Simulation summary

With LAK, we obtain for Rb2Se (Fm-3m) (on the lattice of Rb2S) (remark: without LO-TO splitting) a highest-frequency Γ mode without LO–TO splitting of 130 cm-1.
Calculations on ordered Ge₀.₅Si₀.₅O₂ (Cmmm) (+2.4% strain along [001], no Poisson relaxation) with rigid-ion Morse (force field) (remark: without LO-TO splitting) yield a highest-frequency Γ mode without LO–TO splitting of 974 cm-1.
Calculations on As₂Ga₂InSb (P3m1) with MACE-MPA-0 (machine-learned potential) (remark: without LO-TO splitting) yield a highest-frequency Γ mode without LO–TO splitting of 230 cm-1.
With PBEsol, we obtain for NaPZn (P4/nmm) (under uniaxial strain of +1.5% in the [001] direction) (remark: without LO-TO splitting) a highest-frequency Γ mode without LO–TO splitting of 292 cm-1.
With PET-MAD-S 1.6+D3(BJ) (machine-learned potential), we obtain for AuBiCl₄ (C2/m) (remark: without LO-TO splitting) a highest-frequency Γ mode without LO–TO splitting of 254 cm-1.
Calculations on cubic O₃SrTi (16 GPa) with PBE (remark: without LO-TO splitting) yield a highest-frequency Γ mode without LO–TO splitting of 599 cm-1. In experiments on O3SrTi (cubic perovskite, Pm-3m) at ambient pressure, the highest zone-centre phonon is 544 cm⁻¹ (single crystal, 300 K, infrared ellipsometry).
With PBE+U, we obtain for Nb3GeO8 (P4/mmm) (remark: without LO-TO splitting) a highest-frequency Γ mode without LO–TO splitting of 620 cm-1.
Calculations on AuZn (P6₃/mmc) with PET-OMat-S (machine-learned potential) (remark: without LO-TO splitting) yield a highest-frequency Γ mode without LO–TO splitting of 176 cm-1.